Computed values

tin monoxide (SnO), nanosheet; DFT-HSE06; computed energy gap 3.24 eV
In<sub>4</sub>NAsSb<sub>2</sub> (R3m); MACE-MPA-0 (machine-learned potential); Hill-averaged shear modulus G<sub>H</sub> 6.44 GPa; Young's modulus E in the Hill approximation 18.49 GPa; single-crystal elastic constant C11 56.46 GPa; single-crystal elastic constant C12 51.40 GPa; single-crystal elastic constant C13 32.75 GPa; single-crystal elastic constant C33 78.98 GPa
InAl<sub>2</sub>As<sub>3</sub> (I-4m2); DFT (LDA); single-crystal elastic constant C33 99.46 GPa; single-crystal elastic constant C44 46.60 GPa
InAl<sub>2</sub>P<sub>3</sub> (P3m1), +2% uniaxial strain parallel to [1-100]; DFT-PBE; lattice constant a 4.049 Å; unit-cell edge length c 9.772 Å; density 3.174 g/cm³; nearest-neighbor distance averaged over all atoms 2.409 Å; shortest Al nearest-neighbour distance 2.367 Å; longest Al bond length in the first coordination shell 2.449 Å
PtMoTe4 (P-6m2); rev-vdW-DF2; average volume per atom 25.5 Å3/atom
HgZnSe<sub>2</sub> (P3m1), P3m1 ordered phase, 12% dissimilar pairs; DFT-PBE; density 6.494 g/cm³; nearest-neighbor distance averaged over all atoms 2.571 Å; lattice constant a 4.227 Å; unit-cell edge length c 28.03 Å
Li<sub>2</sub>VBiO<sub>6</sub> (R3); PET-OMAD-S+D3(BJ) (machine-learned potential); average volume per atom 10.5 Å3/atom
shandite-type Ni3Sn2S2 (R-3m), at 20 GPa; DFT-PBEsol; average volume per atom 13.6 Å3/atom; vs experiment: Ni3Sn2S2 (R-3m) at ambient pressure: volume = 16.25 Å³/atom (diffraction)
Co<sub>2</sub>Ag<sub>2</sub>AlAs (P3m1), +1.5% uniaxial strain parallel to [0001]; DFT-PBE; avg. transverse strain ε<sub>T</sub> -0.385 %
Mo<sub>4</sub>S<sub>3</sub>Se<sub>5</sub> (P3m1); HSE03; computed lowest direct bandgap 1.441 eV
CsKSnF<sub>6</sub> (P3m1); DFT-PBEsol; density 4.266 g/cm³; nearest-neighbor distance averaged over all atoms 2.195 Å; lattice constant a 6.122 Å; unit-cell edge length c 4.854 Å; ⟨d⟩ from the K site to its 12 NNs 3.083 Å
SrCu<sub>2</sub>As<sub>2</sub> (P-3m1); WC; computed energy gap 0.00 eV; vs experiment: SrCu2As2 (I4/mmm): band gap = 0 eV (metallic, no gap)